DFT results

1. Zr2TiTe6 in R-3: BEEF-vdW volume 31.0 Å³ per atom
2. ordered Ba0.5Sr0.5AuSi2P3 in Pm: HISS hole mass (harmonic mean over directions) 0.386 m_e, shear modulus (Hill average) 23.15 GPa, Young's modulus (Hill average) 59.41 GPa, highest zone-centre vibration of the computed cell 539.1 cm⁻¹, energy of mixing from BaAuSi2P3 and SrAuSi2P3 in the P21/m structure 2.462 meV/atom, Poisson's ratio (Hill average) 0.283
3. Au2CuNiSn2 in Immm, +1.5% uniaxial strain along [001]: AM05 density of states within about 0.2 eV of the Fermi level 0.432 states/eV per atom
4. MnV3 in Cmmm: PET-OMat-S (machine-learned potential) shear modulus (Hill average) 54.76 GPa, Young's modulus (Hill average) 150.0 GPa, Poisson's ratio (Hill average) 0.369, longitudinal speed of sound in a polycrystal 6.232 km/s, transverse speed of sound in a polycrystal 2.835 km/s, elastic Debye temperature 408.3 K
5. monoclinic AlNbO4, -1.5% uniaxial strain along [010]: r2SCAN meta-GGA mean transverse strain 0.417 %
6. Br2F2PdRb2 in Pmm2: LAK calculated smallest direct gap 1.728 eV
7. Sr2TlInBr6 in R3: MACE-MPA-0 (machine-learned potential) shear modulus (Hill average) 5.43 GPa, Young's modulus (Hill average) 14.68 GPa, elastic constant C11 25.73 GPa, elastic constant C12 16.22 GPa, elastic constant C13 13.03 GPa, elastic constant C33 17.42 GPa
8. ordered In0.25Al0.75As0.25P0.25Sb0.5 in Cm: HSE06 hybrid DFT formation energy -0.36 eV per atom
9. BaBiLi in P6_3/mmc: BLYP mean electron effective mass 0.35 electron masses
10. HfTiSe4 in P2/m, at 4 GPa: rVV10 volume 22.2 Å³ per atom
11. CoPd7 in Fm-3m: HSE12 spin polarisation near the Fermi level -63.10 %, largest spin moment on one atom 2.634 μB
12. CaO4Te in P2/c: r2SCAN+D3(BJ)-ATM (remark: without LO-TO splitting) highest zone-center phonon frequency 812 cm⁻¹
13. C5Mn4 in I4/m: HSE06 hybrid DFT lowest optical phonon at the zone centre (negative if imaginary) 156.2 cm⁻¹
14. ordered Ba0.5Sr0.5AgP in P-3m1: HSE06 hybrid DFT (remark: without LO-TO splitting) highest zone-center phonon frequency 231 cm⁻¹
15. La3PS2 in Immm, on the lattice of Y3PS2: DFT (PBEsol) lowest optical phonon at the zone centre (negative if imaginary) 86.59 cm⁻¹
16. LaTe2 in C2/m, +0.75% uniaxial strain along [100]: MACE-MPA-0 (machine-learned potential) volume 36.8 Å³ per atom [lab value: unstrained LaTe2 (P4/nmm): volume 31.74 Å³/atom (diffraction)]
17. VTiSi in I4/mmm: DFT-LDA density of states within about 0.2 eV of the Fermi level 0.874 states/eV per atom
18. RbN3 in R-3m: DFT (PBEsol) elastic constant C33 39.15 GPa, elastic constant C44 2.55 GPa, Poisson's ratio (Hill average) 0.385, longitudinal speed of sound in a polycrystal 3.071 km/s, elastic Debye temperature 157.1 K
19. As2CdZn2 in R-3m: DFT-LDA lowest optical phonon at the zone centre (negative if imaginary) -58.98 cm⁻¹
20. AlCuTiZn in F-43m: r2SCAN+SOC density of states within about 0.2 eV of the Fermi level 0.463 states/eV per atom, mean Fermi velocity 3.779 10⁵ m/s
21. In2GaAlP3As in Cm: r2SCAN meta-GGA density 4.356 g/cm³, mean distance to the nearest neighbour 2.440 Å, lattice constant a 8.102 Å, lattice constant b 8.075 Å, lattice constant c 5.758 Å, β of the conventional cell 90.00 °
22. tetragonal OPb, -3% uniaxial strain along [001]: r2SCAN+rVV10 (remark: doubtful: the pseudopotential, basis or grid may have caused an error) energy relative to the unstrained cell 1.556 meV/atom, uniaxial stress, positive in tension -0.610 GPa
23. BBaCuSe3 in C2/m, at 6 GPa: HSE06 hybrid DFT lattice constant a 11.29 Å, lattice constant b 6.731 Å, lattice constant c 7.838 Å, density 5.746 g/cm³, mean distance to the nearest neighbour 2.204 Å
24. Fe3Si in I4/mmm: HSE12s (remark: doubtful: it relaxed to a cell whose proportions differ from the given one's by over 8%) net magnetic moment 2.20 μB per atom [lab value: Fe3Si (D0_3, Fm-3m): saturation moment per atom 1.15 μB (polycrystal, 300 K, MPMS magnetometry)]
25. ZnHgS2 in Pmn21: r2SCAN meta-GGA hole mass (harmonic mean over directions) 0.288 m_e, highest zone-centre vibration of the computed cell 326.8 cm⁻¹, energy of mixing from ZnS and HgS in the P42/mnm structure 33.00 meV/atom
26. Fe5Ge in P-3m1: DFT-LDA net magnetic moment 1.52 μB per atom
27. Au2Cs3I in Immm, -2% uniaxial strain along [001]: r2SCAN meta-GGA volume 51.7 Å³ per atom
28. CdZnIn4O8 in R3m, +0.8% biaxial strain in the (0001) plane: r2SCAN meta-GGA energy relative to the unstrained cell 1.365 meV/atom, mean in-plane stress, positive in tension 2.048 GPa
29. Bi6O12W in R-3, +1.5% shear strain between [1-100] and [11-20]: B1WC calculated band gap 3.41 eV
30. B2NP in P3m1, at 16 GPa: HSE06 hybrid DFT lattice constant a 2.811 Å, lattice constant c 4.763 Å, density 3.394 g/cm³, mean distance to the nearest neighbour 1.656 Å, shortest distance from N to its first shell of neighbours 1.564 Å, longest distance from N to its first shell of neighbours 1.689 Å
31. Cs2SrCdCl6 in Fm-3m: r2SCAN+D3(BJ) static dielectric constant 9.9
32. EuPdZnAl2 in Fmm2: r2SCAN meta-GGA net magnetic moment 1.39 μB per atom